Computed values

LiAlO<sub>2</sub> (lithium aluminate) in P4<sub>1</sub>2<sub>1</sub>2 by PW91 => calculated band gap 4.77 eV
YScAl<sub>2</sub>N<sub>4</sub> in R-3m by DFT-PBEsol => single-crystal elastic constant C13 96.76 GPa, single-crystal elastic constant C33 465.0 GPa, single-crystal elastic constant C44 123.6 GPa
HfNbN<sub>2</sub> in P-3m1, (11-20) facet, film thickness 4.5 Å by DFT-PBE => work function φ 3.41 eV
magnesite (MgCO3) in R-3c, N substituting for O, 1 in 18 by DFT-PBEsol => cell parameter a 4.658 angstrom, c lattice constant 14.97 angstrom, average distance from the dopant atom to the nearest neighboring atom 1.312 angstrom, change in average atomic volume 0.923 %
beta-gallium(II) sulfide by PBE+D3(BJ) => calculated E<sub>g</sub>^dir 1.591 eV; vs experimental value: smallest direct gap = 3.05 eV
ceria (CeO<sub>2</sub>) in Fm-3m, neutral interstitial Cu, 24-atom supercell, Ce-rich conditions by DFT-PBEsol => energy of formation 2.87 eV
NaCrSe<sub>2</sub> in R-3m, (11-20) facet, film thickness 7.4 Å by DFT-PBE => net spin moment 0.75 μB/atom
SiO<sub>2</sub> (silica) in C2, Si-site Ga (site 1 of 3), site fraction 1/8 by DFT-PBE => net magnetic moment of the simulation cell (spin only) 1 μB, maximum atom-resolved spin moment 0.218 μB
LaIBr in P-6m2, neutral antisite Br on the I sublattice, 24-atom supercell by PBE+D3(BJ) (remark: doubtful) => DOS near E<sub>F</sub> (about ±0.4 eV) 0.854 states/eV per atom
ScAlO<sub>3</sub> (scandium aluminate) in R3c, (11-20) facet, film thickness 7.6 Å by DFT-PBEsol => conduction band minimum below the vacuum level 2.87 eV
Al<sub>4</sub>P<sub>3</sub>As in Cm, (010) facet, film thickness 9.8 Å by DFT-PBE => conduction band minimum below the vacuum level 4.67 eV
As in Cmce, sheet, 4 layers by DFT (LDA) (remark: doubtful: the k-mesh, or the interpolation on it, may be too coarse) => work function φ 4.53 eV; vs experimental value: As (R-3m): work function = 3.75 eV (flagged relatively uncertain, photoemission)
antifluorite magnesium germanide, neutral antisite Ge on the Mg sublattice, 24-atom supercell, Mg-rich conditions by DFT-PBEsol => energy of formation 1.98 eV
tetragonal rutile tin dioxide, neutral native O interstitial, 24-atom supercell, Sn-rich conditions by PET-OMat-S+D3(BJ) (machine-learned potential) => energy of formation 4.94 eV
AlGaO<sub>3</sub> in R3c by DFT-PBEsol => average ε<sub>∞</sub> 3.801, direction-averaged n(0) 1.950, signed birefringence (n<sub>ε</sub> − n<sub>ω</sub>) -0.029
CuP<sub>2</sub> (copper diphosphide) in P2<sub>1</sub>/c by DFT-r2SCAN => cell parameter a 5.765 angstrom, lattice parameter b 4.789 angstrom, c lattice constant 7.497 angstrom; vs experimental value: a = 5.8, b = 4.806, c = 7.526 Å (X-ray diffraction, on the paper's own axes)
Al<sub>2</sub>InGaO<sub>6</sub> in P-3m1 by HSEsol => calculated max. energy gap near E<sub>F</sub> 4.534 eV, calculated electronic gap between occupied and empty levels 4.534 eV
Co<sub>3</sub>Ni<sub>5</sub>Ge<sub>5</sub>Si<sub>3</sub> in Pm by DFT-r2SCAN => E<sub>form</sub> -0.29 eV/atom
Sb<sub>3</sub>As in R3m by DFT (LDA) => highest Γ-point phonon frequency of the simulation cell 181.8 cm^-1
SnSiO4 in Pc, neutral O vacancy (site 2 of 4), 24-atom cell by PBE+D3(BJ) => calculated max. energy gap near E<sub>F</sub> 2.342 eV, calculated electronic gap between occupied and empty levels 2.342 eV
GaAlAsSb in P3m1, (11-20) facet, film thickness 6.2 Å by DFT (LDA) => E<sub>surf</sub> 0.69 J/m2
ZrNBr in Pmmn, sheet, 2 layers by HSE06@PBE => ionization potential (IP) 7.04 eV
Hf<sub>3</sub>VSe<sub>8</sub> in C2/m by r²SCAN+rVV10 (remark: doubtful) => E<sub>form</sub> -1.31 eV/atom
B1 lithium chloride by DFT-PBEsol => E<sub>form</sub> -1.89 eV/atom; vs experimental value: formation enthalpy = -409 kJ/mol (298 K, thermochemical tables)